1. Li6Ca3MgP2N8(100) (space group #6): r2SCAN (remark: may be polar) γ_surf 1.19 J/m2
2. Fe-Al compound Fe5Al6 (space group #71): r2SCAN mean atomic volume 13.3 A^3/atom
3. CsPa3O8 (space group Cmcm): HSE06 computed E_g 4.59 eV
4. Li3Hf2ZrIr3Si3 (space group #156): r2SCAN shear modulus G 82 GPa, Young's modulus of elasticity 213 GPa
5. GaTaMo2Te3 (gallium tantalum molybdenum telluride) (space group #11): r2SCAN+rVV10 bulk modulus B 35 GPa
6. lithium aluminum nitride (space group #206): r2SCAN+rVV10 mean atomic volume 8.7 A^3/atom; vs experimental value: volume 8.87 Å³/atom (diffraction)
7. Sr3B2N4 (space group #19): r2SCAN net spin moment 0.00 μB per atom
8. UNiSi2 (uranium nickel silicide) (space group #63), (111) face: r2SCAN γ_surf 1.74 J/m2
9. Li6Zn3N4 (lithium zinc nitride) (space group #164): r2SCAN mean atomic volume 9.8 A^3/atom
10. Ta7AlC8 (tantalum aluminum carbide) (space group #225): r2SCAN Wulff-shape surface energy Σγ_hkl A_hkl/ΣA_hkl 1.64 J/m2, fractional area of the dominant set of symmetry-equivalent faces on the Wulff polyhedron 100 %, Wulff shape flatness 1, elongation of the equilibrium morphology 1, E_f of a 5 nm nanoparticle -0.406 eV per atom
11. HfOSe (space group P213), As on Se's site: the study of a defect (r2SCAN, against HSE06's band edges, with one trapped carrier's self-interaction removed) E_form (mid-gap Fermi level, growth conditions favoring the defect) 0.79 eV
12. B2CN2 (space group #156): r2SCAN bulk modulus B 400 GPa
13. Lu7Pd6 (space group Pmm2): r2SCAN+rVV10 density 11.51 g/cm^3, formation energy with respect to competing phases 59 meV atom⁻¹, cohesive energy 5.34 eV per atom, DOS at E_F 0.52 per eV per atom
14. Fe13Al4Si9 (iron aluminum silicide) (space group #83): r2SCAN computed E_g 0.00 eV
15. SrLaGaTiO6 (space group #146): r2SCAN E_f -3.21 eV per atom
16. Be2Ge2As3P(110) (space group #5): r2SCAN γ_surf 1.04 J/m2
17. alpha-zinc pyrovanadate: r2SCAN+rVV10 shear modulus G 32 GPa, Young's modulus of elasticity 81 GPa
18. La8Ni3CoO16 (space group Pmma): r2SCAN+U mean atomic volume 13.7 A^3/atom
19. Ti2Ru3Sb2 (space group R3m): r2SCAN mean atomic volume 16.8 A^3/atom
20. Hf3Te2 (hafnium telluride) (space group #128): optB86b-vdW E_f -0.58 eV per atom
21. KNi4Sc16Ge4Te16 (space group #187): r2SCAN+rVV10 formation energy with respect to competing phases 35 meV atom⁻¹, DOS at E_F 0.28 per eV per atom
22. RbNaCu2O4 (rubidium sodium copper oxide) (space group #62): r2SCAN computed E_g 1.09 eV
23. KIr2O4 (potassium iridium oxide) (space group #59): r2SCAN shear modulus G 32 GPa, Young's modulus of elasticity 85 GPa
24. Cd14GeTe16(107) (space group #121): r2SCAN+rVV10 γ_surf 0.37 J/m2
25. Zr3GeO8 (space group #121), neutral vacancy on the O sublattice, under oxygen-rich conditions: r2SCAN ΔE_f 4.39 eV
26. Hf4CdB6Bi (space group #156): PBEsol mean atomic volume 13.2 A^3/atom
27. SrZn2N2 (strontium zinc nitride) (space group #194): HSE06 mean atomic volume 13.4 A^3/atom
28. RaBaGaTaO6(110) (space group #216): r2SCAN γ_surf 1.11 J/m2
29. CaLu2ZrTe6 (calcium lutetium zirconium telluride) (space group #12), element: Te: r2SCAN+rVV10 energy to create one tellurium vacancy on a crystal facet 3.46 eV
30. alpha-NbPt3: r2SCAN+rVV10 E_f -0.73 eV per atom
31. ScTiO3 (scandium titanium oxide) (space group #148): r2SCAN+U E_f -3.51 eV per atom
32. zirconium diantimonide (space group #140): r2SCAN E_f -0.60 eV per atom